First-principles data

[r2SCAN+U] CuMg4O5 (I4/m): largest site-resolved magnetic moment = 0.68 μB, J_s = 0.00 T, energy advantage of parallel spin alignment over the best alternative arrangement = -113 meV per magnetic atom
[hybrid DFT (HSE06)] KV4O8 (I4/m): largest site-resolved magnetic moment = 1.48 μB, J_s = 0.40 T, energy advantage of parallel spin alignment over the best alternative arrangement = 3 meV per magnetic atom
[DFT (r2SCAN)] TiMn2Co6Si3 (Immm): largest site-resolved magnetic moment = 3.20 μB, J_s = 1.04 T, Fermi-level spin polarization magnitude = 100 %, energy advantage of parallel spin alignment over the best alternative arrangement = 133 meV per magnetic atom
[DFT (r2SCAN)] BaVO3 (P63/mmc): largest site-resolved magnetic moment = 0.84 μB, J_s = 0.18 T, Fermi-level spin polarization magnitude = 100 %, energy advantage of parallel spin alignment over the best alternative arrangement = 33 meV per magnetic atom
[r2SCAN+U] CuZnO2 (C2): largest site-resolved magnetic moment = 0.65 μB, J_s = 0.00 T, energy advantage of parallel spin alignment over the best alternative arrangement = -44 meV per magnetic atom
[DFT (r2SCAN)] FeNi2 (Cmmm): largest site-resolved magnetic moment = 3.07 μB, J_s = 1.57 T, Fermi-level spin polarization magnitude = 65 %, energy advantage of parallel spin alignment over the best alternative arrangement = 80 meV per magnetic atom [expt.: FeNi2 (alloy, Fm-3m): saturation moment per atom = 1.444 μB (2 K, SQUID)]
[r2SCAN+U] MnInAsO6 (P312): largest site-resolved magnetic moment = 2.56 μB, J_s = 0.00 T, energy advantage of parallel spin alignment over the best alternative arrangement = -2 meV per magnetic atom
[DFT (r2SCAN)] Ni2Mn8N9 (Cmmm) (remark: the magnetic order is undecided): largest site-resolved magnetic moment = 3.34 μB, J_s = 0.06 T, Fermi-level spin polarization magnitude = 4 %, energy advantage of parallel spin alignment over the best alternative arrangement = -111 meV per magnetic atom
[DFT (r2SCAN)] α-MnSe (Fm-3m): largest site-resolved magnetic moment = 4.37 μB, J_s = 0.00 T, energy advantage of parallel spin alignment over the best alternative arrangement = -94 meV per magnetic atom
[DFT (r2SCAN)] SrCaVMoO6 (P21): largest site-resolved magnetic moment = 1.01 μB, J_s = 0.03 T, Fermi-level spin polarization magnitude = 24 %
[DFT (r2SCAN)] Ti3Ru2O11 (C2/c): largest site-resolved magnetic moment = 1.03 μB, J_s = 0.00 T, energy advantage of parallel spin alignment over the best alternative arrangement = -155 meV per magnetic atom
[DFT (r2SCAN)] YCoN (P42/mmc): largest site-resolved magnetic moment = 1.28 μB, J_s = 0.30 T, Fermi-level spin polarization magnitude = 68 %, energy advantage of parallel spin alignment over the best alternative arrangement = 10 meV per magnetic atom
[DFT (r2SCAN)] rock-salt MgC: largest site-resolved magnetic moment = 1.13 μB, J_s = 0.00 T, Fermi-level spin polarization magnitude = 0.00 %, energy advantage of parallel spin alignment over the best alternative arrangement = -21.6 meV per magnetic atom
[r2SCAN+U+rVV10] V2IClF4 (Pmma) (remark: the magnetic order is undecided): largest site-resolved magnetic moment = 1.59 μB, J_s = 0.31 T, Fermi-level spin polarization magnitude = 100 %, energy advantage of parallel spin alignment over the best alternative arrangement = 0.1 meV per magnetic atom
[DFT (r2SCAN)] Ni3SiO5 (C2/m): largest site-resolved magnetic moment = 1.59 μB, J_s = 0.00 T, energy advantage of parallel spin alignment over the best alternative arrangement = -107 meV per magnetic atom
[DFT (r2SCAN)] Y2ThRu6 (R-3m) (remark: the magnetic order is undecided): largest site-resolved magnetic moment = 0.40 μB, J_s = 0.02 T, Fermi-level spin polarization magnitude = 1 %, energy advantage of parallel spin alignment over the best alternative arrangement = -2 meV per magnetic atom